Hg5Se2Te3 (C2) / DFT-PBE / min. optical phonon freq. at Γ (imag. as negative): 20.70 cm-1
CuRu3 (Pm-3m), (111) surface, 8.6 Å film / PET-OMat-S (machine-learned potential) / surface energy: 1.86 J/m²
CeS (cerium monosulfide) (Fm3̄m), (1 1 0)-oriented surface, 4.0 Å thick layer / DFT (r2SCAN) / workfunction: 2.46 eV; vs expt.: CeS (phase not stated): work function = 3.95 eV (1700 K, thermionic emission)
Nb₂C (diniobium carbide) (P3̄m1), (101̄0)-oriented surface, 5.4 Å thick layer / DFT-PBE / average nearest-neighbour interatomic distance: 2.129 Å / geometric slab thickness excluding atomic radii: 4.000 Å / shortest interatomic distance: 2.099 Å
KMo3S3 (P63/m) / DFT (LDA) / mean atomic volume: 19.5 Å³ per atom
TiO (P-62m) / DFT (LDA) / mean atomic volume: 9.8 Å³ per atom; vs expt.: TiO (Fm-3m): volume = 9.89 Å³/atom (diffraction)
WMoSe₂Te₂ (P6̄m2), Sb at the Se position, 12.5% Sb-doped / rev-vdW-DF2 / calculated width of the largest electronic gap close to EF: 0.516 eV / calculated HOMO-LUMO gap: 0.000 eV
(112̄0)-oriented ZrTiN₂ surface (P6̄m2), 9.2 Å thick layer / PET-OMat-S (machine-learned potential) / surface energy: 2.06 J/m²
Mg₂HfTiO₆ (R3m) / DFT-PBEsol / directionally averaged hole effective mass (harmonic mean): 1.629 m_0
MoGeSi (I4mm) / DFT-PBE / lattice parameter a: 3.278 Å / lattice parameter c: 8.087 Å
AgMnPO₄ (silver manganese phosphate) (P1̄) / PBE+U / highest spin magnetic moment among all atomic sites: 4.663 μB
Li₃GaAlInO₆ (Cm) / PBE+D3(BJ) / mean atomic volume: 9.4 Å³ per atom
Zn₂SeS (P4̄m2), neutral Se vacancy defect, 32-atom cell, chemical potentials of the pure elements / PET-MAD-S 1.6 (machine-learned potential) / energy of formation: 3.92 eV
VNiSi (F4̄3m) / DFT-PBE / magnetic moment per atom: 0.31 μB per atom
SnSi₄C₅ (R3m) / DFT-PBE / lattice parameter a: 3.192 Å / lattice parameter c: 39.44 Å
SiO₂ (silica) (I4̄), (1 1 0)-oriented surface, 18.8 Å thick layer / PBE0@PBE / valence band maximum below the vacuum level: 9.91 eV; vs expt.: SiO2 (amorphous): ionisation energy = 9.4 eV
Au₃In₂Sb (C2/m) / DFT-PBE / calculated bandgap energy: 0.00 eV
SnGeSeTe (Pm) / RPBE / calculated lowest direct band-gap energy E_dir: 0.600 eV
ScTlSe2 (R-3m), (11-20) surface, 7.8 Å film / DFT-PBEsol / calculated lowest direct band-gap energy E_dir: 1.502 eV
PtZnSn₂ (P3̄m1), Fe at the Pt position, substitution level 1/9 / DFT-PBE / lattice parameter a: 4.384 Å / lattice parameter c: 5.218 Å / average distance from the impurity site to the 8 nearest atoms: 2.663 Å / change in average atomic volume: -0.721 %
YB2C2 (P4/mbm), Cl substituting for B, 1 in 16 / DFT (r2SCAN) / N(E) within ~0.4 eV of EF: 0.144 states/eV per atom
(0 1 0)-oriented Ge₂SiC₃ surface (Cm), 9.6 Å thick layer / SCAN (remark: doubtful: it includes the strain energy of another functional's geometry) / surface energy: 1.36 J/m²
HfZrC₂ (R3̄m), B at the C position, substitution level 1/14 / DFT (r2SCAN) / energy of substitution: 1.37 eV
zinc-blende SiGe (F4̄3m) / GW (G0W0@PBEsol) / calculated bandgap energy: 0.99 eV; vs expt.: Si0.5Ge0.5 (alloy, amorphous): optical gap = 1.43 eV (film, hydrogenated a-Si,Ge:H, about 50 at.% Ge, magnetron sputtered, Tauc plot)